[r²SCAN] BaCuO₂Br (Cmcm, No. 63): magnetization M = 0.00 μ_B/atom
[r²SCAN] FePd (P4/nmm): magnetization M = 1.70 μ_B/atom [measured: Fe0.5Pd0.5 (alloy, Fm-3m): saturation moment per atom = 1.604 μB]